Crystal & Space group & System & Theory & Remark & Result & experimental value \\
\hline
K$_{2}$Ce(PO$_{4}$)$_{2}$ & I4$_{1}$/amd & - & r2SCAN+D4 & - & ΔH$_{f}$ -2.81 eV atom⁻¹ & - \\
CaCuP$_{2}$O$_{7}$ & P2$_{1}$/c & - & HSEsol & - & electronic dielectric constant 2.85 & - \\
L21 Ni$_{2}$VSn & - & - & r2SCAN+rVV10 & in its own antiferromagnetic order & net magnetization 0.00 μB per atom & - \\
gamma TiAl & - & - & DFT-LDA & - & bulk modulus 128 GPa & TiAl (γ, P4/mmm): bulk modulus = 111 GPa \\
mullite-type BiMn$_{2}$O$_{5}$ & - & - & PBE+D3, Reuss's bound, as under hydrostatic pressure & - & bulk modulus 140 GPa & bulk modulus = 138 GPa (synchrotron powder XRD in diamond anvil cell) \\
Mg$_{10}$Si$_{3}$O$_{14}$(OH)$_{4}$ & Pnn2 & - & optB88-vdW & - & ΔH$_{f}$ -2.72 eV atom⁻¹ & Mg10Si3O14(OH)4 (superhydrous B, Pnnm): formation enthalpy = -9328 kJ/mol (298 K, drop-solution calorimetry) \\
UB$_{2}$ & P6/mmm & - & MACE-MPA-0 (a learned potential that was trained on PBE), at its own relaxed structure and not DFT's & - & ΔH$_{f}$ -0.59 eV atom⁻¹ & formation enthalpy = -164 kJ/mol, or -0.567 eV/atom (hexagonal) \\
CsCl-type CsBr & Pm-3m & - & PBE+D3 & - & highest vibrational frequency at Γ including longitudinal-transverse optical splitting 108 cm^-1; longitudinal-optical (LO) phonon frequency at the Brillouin zone center 108 cm^-1 & zone-centre LO phonon = 112 cm⁻¹ (infrared reflectivity oscillator fit) \\
rhombohedral InSe & - & - & HSE & - & ΔH$_{f}$ -0.64 eV atom⁻¹ & formation enthalpy = -118 kJ/mol (at 298 K) \\
SrGa$_{2}$S$_{4}$ & Fddd & with r2SCAN cell and atomic positions & G0W0@r2SCAN & - & calculated lowest direct bandgap 4.66 eV & - \\
orthorhombic LaScO$_{3}$ & - & - & BEEF-vdW & - & unit cell dimension a 5.852 Å; b lattice parameter 8.167 Å; unit-cell parameter c 5.717 Å & a = 5.794, b = 8.095, c = 5.678 Å (295 K, on the paper's own axes) \\
Nd$_{10}$OSe$_{14}$ & I4$_{1}$/acd & - & r2SCAN+D4 & - & mean atomic volume 25.5 Å³ per atom & volume = 25.10 Å³/atom (293 K, diffraction) \\